Simulation summary

Crystal	Space group	System	measured	Functional	Remark	Result
Zr₃MoSi₂Ge₂	Pmm2	-	-	HSE	-	calculated band gap Eg 0.0 eV
Li₂CdPbBr₆	R3	-	-	HISS	-	calculated band gap Eg 4.4 eV
Pd₃In	P6₃/mmc	-	-	GGA-PBEsol	-	lowest q = 0 optical phonon frequency ν_opt (minus sign if imaginary) 47.50 cm^-1; phonon-limited basal-plane resistivity at 300 K 25.46 uOhm cm; phonon-limited electrical resistivity ρc at 300 K 15.19 uOhm cm; λ 0.300; electronic mean free path at T = 300 K 9.650 nm
SrSnN2O8	C2/m	-	-	r²SCAN	-	density 4.294 g/cm3; average distance from each atom to its closest neighbor 1.518 Å; unit cell dimension a 7.604 Å; b-axis length 4.923 Å; c 7.533 Å; conventional unit-cell parameter β 96.43 deg
BaCaAuAs	F-43m	on the lattice of BaCaAuSb	-	PBEsol0	-	calculated band gap Eg 1.4 eV
MgZnO₂	I4₁/amd	-	-	GGA-PBEsol	-	ΔHf -2.1 eV per atom
Rh₂CdHg₃	Cmmm	+1.5% strain applied along the [010] axis	-	r²SCAN	-	cell volume per atom 18 Å3/atom
Ca₂Mg₂SnGe	Imma	-	-	HSE	-	isotropic shear modulus μ (Hill approximation) 33.70 GPa; Hill Young's modulus EH 80.78 GPa; frequency of the highest optical mode at Γ in the computed cell 292.5 cm^-1; E_mix (ref. CaMgSn and CaMgGe, both P4/nmm) 13.57 meV/atom; VRH Poisson's ratio 0.199; longitudinal acoustic velocity (polycrystalline average) 5.106 km s⁻¹
CaNiSn	P4/nmm	-	-	r²SCAN	-	density 5.376 g/cm3; average distance from each atom to its closest neighbor 2.740 Å; unit cell dimension a 4.444 Å; c 6.801 Å; ⟨d⟩ from the Sn site to its 4 NNs 2.578 Å
La₄CuIn₃	Pmm2	+1% strain applied along the [010] axis	-	HISS+SOC	-	cell volume per atom 32 Å3/atom
Co₈Sn	I4/mmm	-	-	LDA	-	net spin moment 1.2 μ_B/atom
cobalt monosilicide (CoSi)	C2/m	-	-	LDA (VWN)	-	density of states within about 0.2 eV of the Fermi energy 0.734 states/eV per atom; avg. Fermi velocity vF 3.531 10⁵ m/s
Al4N3P	Cm	-	-	MN12-L	-	average electron effective mass 0.32 mₑ
Ag₂AsPN₄	I4̄	-	-	r²SCAN	-	static dielectric constant κ 12
Zn₄S₃Se	Pmm2	-	-	PET-MAD-S 1.6 (machine-learned potential)	-	cell volume per atom 20 Å3/atom
AlB₂P₂As	Imm2	(100) in-plane biaxial strain of +0.5%	-	r²SCAN	without LO-TO splitting	maximum zone-center phonon frequency (no LO-TO splitting) 707 cm^-1
Ca₄N₂HI	R3̄m	-	-	optB88-vdW	-	cell volume per atom 19 Å3/atom
Zr₂N₂O	C2/m	-	-	GGA-PBEsol	-	lowest q = 0 optical phonon frequency ν_opt (minus sign if imaginary) 131.3 cm^-1
delafossite silver indium oxide	R3̄m	-	band gap 2.1 eV (3-layer polytype, powder, diffuse reflectance)	LAK	-	calculated band gap Eg 1.0 eV
AlBP₂	P4̄m2	pressurized to 12 GPa	-	GGA-PBEsol	-	lowest q = 0 optical phonon frequency ν_opt (minus sign if imaginary) 146.8 cm^-1
HfGa₂Al	I4/mmm	cell parameters taken from TaGa₂Al	-	r²SCAN	-	resistivity–mean free path product in the basal plane 14.88 10⁻¹⁶ Ω m²; ρ0 × λ (∥ c) 14.32 10⁻¹⁶ Ω m²
zinc aluminum telluride (ZnAl₂Te₄)	P4̄2m	-	-	r²SCAN	-	lattice thermal conductivity at 300 K, averaged over x, y and z 7.827 W/mK; phonon thermal conductivity κph in the plane normal to c at 300 K 8.607 W/mK; c-axis component of the lattice thermal conductivity tensor at 300 K 6.266 W/mK; lattice thermal conductivity (κxx + κyy + κzz)/3 at 300 K with one isotope per element 8.161 W/mK
BaMo₂O₄	Cmcm	-	-	PBEsol+DMFT	-	largest local d moment surviving at long times in the paramagnet 0.487 μB; maximum instantaneous local moment of a d shell 1.703 μB; quasiparticle mass renormalization 2.180
disilicon dinitride oxide (Si₂N₂O)	Cmc2₁	-1.5% [001] uniaxial strain, lateral dimensions fixed	unstrained Si2N2O (sinoite, Cmc21): refractive index 1.85 (at 589 nm, greatest principal value)	HSE06+BSE	-	EB of the lowest-lying direct exciton 0.520 eV; n_BSE(589 nm) 1.870